{"formula": "BaNi2P2", "sg": "I4/mmm", "case": "+3.6% biaxial strain in the (001) plane, other dimensions held", "xc": "HSE12", "remark": "doubtful: it relaxed to a cell whose proportions differ from the given one's by over 8%; without LO-TO splitting", "highest zone-center phonon [cm⁻¹]": 327}
{"formula": "CuIn4Sb4S", "sg": "R3m, no. 160", "xc": "PET-OMat-S (machine-learned potential)", "remark": "without LO-TO splitting", "highest zone-center phonon [cm⁻¹]": 287}
{"formula": "NaO3", "sg": "Imm2", "xc": "DFT-HSE06", "formation energy [eV per atom]": -0.36}
{"formula": "tetragonal YC2", "sg": "I4/mmm, no. 139", "case": "uniaxially strained by +2% along [110]", "xc": "CHGNet 0.3.0 (machine-learned potential)", "volume [Å³ per atom]": 14.3, "measured": "unstrained YC2 (I4/mmm): volume = 13.95 Å³/atom (diffraction)"}
{"formula": "AgCuIn4", "sg": "P4/mmm, no. 123", "xc": "HISS", "theoretical band gap [eV]": 0.00}
{"formula": "SnSi4Ge2C", "sg": "Pm, no. 6", "case": "+2% isotropic strain within the (001) plane", "xc": "r2SCAN+SOC", "volume [Å³ per atom]": 20.1}
{"formula": "MgY2ScO", "sg": "P4/mmm, no. 123", "xc": "DFT-PBEsol", "elastic constant C33 [GPa]": 117.0, "elastic constant C44 [GPa]": 61.72, "Poisson's ratio (Hill average)": 0.253, "longitudinal speed of sound in a polycrystal [km/s]": 5.700, "transverse speed of sound in a polycrystal [km/s]": 3.279, "elastic Debye temperature [K]": 397.0}
{"formula": "Ir3Cu", "sg": "P4/mmm, no. 123", "xc": "BEEF-vdW", "elastic constant C13 [GPa]": 184.7, "elastic constant C33 [GPa]": 317.7, "elastic constant C44 [GPa]": 161.2, "Poisson's ratio (Hill average)": 0.263, "longitudinal speed of sound in a polycrystal [km/s]": 4.843, "transverse speed of sound in a polycrystal [km/s]": 2.745}
{"formula": "Sn3O4", "sg": "P2_1/c, no. 14", "case": "+1.2% isotropic strain within the (100) plane", "xc": "r2SCAN+rVV10", "energy relative to the unstrained cell [meV/atom]": 2.465, "mean in-plane stress, positive in tension [GPa]": 1.987}
{"formula": "RuPt2Au", "sg": "P4/mmm, no. 123", "xc": "DFT-PBEsol", "formation energy [eV per atom]": 0.04}
{"formula": "ZrTi2B2", "sg": "I4/mmm, no. 139", "xc": "DFT-PBEsol", "density [g/cm³]": 5.535, "mean distance to the nearest neighbour [Å]": 2.189, "lattice constant a [Å]": 3.498, "lattice constant c [Å]": 10.23, "mean distance from the Ti site to its 8 nearest neighbours [Å]": 2.454}
{"formula": "La2Co4Ge3As", "sg": "Amm2, no. 38", "xc": "MACE-MPA-0 (machine-learned potential)", "volume [Å³ per atom]": 17.1}